DFT results

PBE+rVV10L gives ilmenite SnZnO3 a volume per atom of 12 A^3/atom.
GGA-PBE predicts that GaIn7AsSb7 [R3m, #160] has an a-axis lattice constant of 4.625 angstrom, a c-axis lattice parameter of 90.46 angstrom, a density of 5.353 g/cm3, a mean nearest-neighbour distance of 2.803 angstrom, a minimum distance from Ga to its nearest neighbors of 2.706 angstrom and a maximum distance from Ga to its first-shell neighbors of 2.781 angstrom.
GGA-PBE predicts that NaCsI2 [P-3m1, #164] has a ΔEf of -1.5 eV/atom.
GGA-PBE predicts that Pb2ZrTiO6 [P4mm] has a density of 7.560 g/cm3, a mean nearest-neighbour distance of 2.047 angstrom, an a-axis lattice constant of 5.672 angstrom, a c-axis lattice parameter of 4.434 angstrom and a minimum nearest-neighbour distance for Pb of 2.534 angstrom.
PET-MAD-S 1.6 (machine-learned potential) gives hexagonal Laves phase Al2Hf (-1.6% isotropic strain within the (0001) plane) an energy difference ΔE with respect to the unstrained lattice of 7.444 meV per atom and a mean in-plane stress σ∥ (positive = tensile) of -4.519 GPa.
GGA-PBE predicts that a sheet of HfSSe (biaxial strain ε∥ = +1.5%) has a valence band maximum below the vacuum level of 5.9 eV.
SCAN gives cubic Laves phase Ir2Ca (remark: doubtful: it includes the strain energy of another functional's geometry) a ΔEf of -0.5 eV/atom.
HSE06 hybrid DFT gives AlScN2 [R-3m, #166] (+2% isotropic strain within the (11-20) plane) a theoretical bandgap energy of 2.0 eV.
GGA-PBEsol gives T2-MgAl2C2 [P-3m1] (+2.4% biaxial strain in the (0001) plane) an a-axis lattice constant of 3.457 angstrom, a c-axis lattice parameter of 5.712 angstrom, a density of 2.873 g/cm3, a mean nearest-neighbour distance of 2.142 angstrom, a minimum distance from Mg to its nearest neighbors of 2.526 angstrom and a maximum distance from Mg to its first-shell neighbors of 2.826 angstrom. In the lab, unstrained MgAl2C2 (P-3m1) shows a = 3.377, c = 5.817 Å (298 K, diffraction).
DFT-LDA predicts that alpha′-CoFe has a volume per atom of 11 A^3/atom. As measured, it has a volume of 11.66 Å³/atom (diffraction).
GGA-PBEsol predicts that a sheet of MoS2 has a hole effective mass (harmonic mean over directions) of 0.568 m0.
GGA-PBEsol predicts that Ga5InN6 [P31m, #157] (+1% isotropic strain within the (10-10) plane) has a c-axis lattice parameter of 5.317 angstrom, a density of 6.244 g/cm3, a mean nearest-neighbour distance of 1.967 angstrom, a minimum distance from Ga to its nearest neighbors of 1.931 angstrom, a maximum distance from Ga to its first-shell neighbors of 1.985 angstrom and a strain along the (10-10) plane normal of -0.652 %.
PBE+D3(BJ) gives HgAl2SiO6 [P-3m1] (remark: doubtful: the gap is so narrow that the bands may be inverted) an effective mass of electrons of 0.29 m0.
rigid-ion Morse (force field) gives ZrTi2Ba3O9 [Cmmm, #65] (-2.4% isotropic strain within the (001) plane) an energy difference ΔE with respect to the unstrained lattice of 15.97 meV per atom and a mean in-plane stress σ∥ (positive = tensile) of -8.304 GPa.
GGA-PBE predicts that Li2TaNbO6 [R3] (-0.75% biaxial strain in the (0001) plane) has an a-axis lattice constant of 5.211 angstrom, a c-axis lattice parameter of 14.48 angstrom, a density of 5.613 g/cm3, a mean nearest-neighbour distance of 1.953 angstrom, a minimum distance from Li to its nearest neighbors of 2.120 angstrom and a maximum distance from Li to its first-shell neighbors of 2.324 angstrom.
r2SCAN meta-GGA predicts that Ni9Fe2Mn [P-3m1, #164] has a net magnetization of 1.3 Bohr magnetons per atom.
revPBE+D3 predicts that Zn2SSe [P-4m2, #115] (+1.6% isotropic strain within the (110) plane) has a frequency of the lowest Γ-point optical mode (negative values denote imaginary frequencies) of 42.07 cm^-1.
MACE-MPA-0 (machine-learned potential) predicts that Mn3CdTe4 [P-3m1, #164] has a volume per atom of 26 A^3/atom.
PET-OMat-S+D3(BJ) (machine-learned potential) predicts that wurtzite MgTe [P63mc] (started as Cmc21) has a volume per atom of 33 A^3/atom. In the lab, MgTe (P63mc) shows a volume of 33.00 Å³/atom (diffraction).
DFT-LDA gives La2MnCoSi2 [P-4m2] (remark: doubtful: it includes the strain energy of another functional's geometry) a ΔEf of -0.6 eV/atom.
r2SCAN meta-GGA predicts that ScTlS2 [P63/mmc, #194] (+2% isotropic strain within the (0001) plane) has a theoretical bandgap energy of 1.1 eV. As measured, unstrained ScTlS2 (P63/mmc) has a band gap of 1.51 eV (optical).
GGA-PBEsol predicts that Ni3Co2Fe5 [P4/mmm, #123] (applied [001]–[110] shear of +1.12%) has a mean nearest-neighbour distance of 2.463 angstrom, a minimum distance from Co to its nearest neighbors of 2.450 angstrom and a maximum distance from Co to its first-shell neighbors of 2.504 angstrom.
PBE+D3(BJ) predicts that CdHgCl2Br2 [Pm] has a density of 5.424 g/cm3 and a mean nearest-neighbour distance of 2.711 angstrom.
PET-OMat-S (machine-learned potential) gives CuNiRh [Fmm2, #42] a frequency of the lowest Γ-point optical mode (negative values denote imaginary frequencies) of -91.99 cm^-1.